Crystal  Space group  Functional  Estimated Stokes shift of the Ce³⁺ emission [eV]  Estimated bandwidth of each component of the Ce³⁺ emission doublet at 300 K [meV]
Y2MgS4  Pnma  an estimate of Ce³⁺'s light (PBEsol ΔSCF and a learned potential's force constants)  0.29  211